rVV10 predicts that AsSbS3 (space group C2/m) has a volume of 24.2 Å³ per atom.

PET-OMat-S (machine-learned potential) gives MnP-type NiSi (space group Pnma) a volume of 12.1 Å³ per atom. Measurements on it find a volume of 12.10 Å³/atom (diffraction).

DFT (PBE) gives orthorhombic NiGe (space group Pnma) a volume of 13.7 Å³ per atom. In the lab, it shows a volume of 13.40 Å³/atom (diffraction).

r2SCAN meta-GGA gives Cs6InAs3 (space group P21/m) a volume of 40.7 Å³ per atom. Experiment gives it a volume of 39.83 Å³/atom (diffraction).